Calculations on ordered Nb$_{0.5}$Ta$_{0.5}$Al$_5$ (R$\bar{3}$) with PET-OMAD-S (machine-learned potential) (remark: without LO-TO splitting) yield a top optical phonon of 369 cm⁻¹. Calculations on galena (PbS) (Fm-3m) (-0.5% biaxial strain in the (001) plane) with DFT (PBE) (remark: without LO-TO splitting) yield a top optical phonon of 62 cm⁻¹. Experiment gives unstrained PbS (Fm-3m) a highest zone-centre phonon of 65.04 cm⁻¹ (300 K, zone-centre TO phonon). With Stillinger-Weber (force field), we obtain for ordered CdS$_{0.5}$Se$_{0.5}$ (P$\bar{4}$m2) (remark: without LO-TO splitting) a top optical phonon of 368 cm⁻¹. With DFT (PBEsol), we obtain for rock-salt TiN (Fm-3m) (+0.75% uniaxial strain along [110]) (remark: without LO-TO splitting) a top optical phonon of 536 cm⁻¹.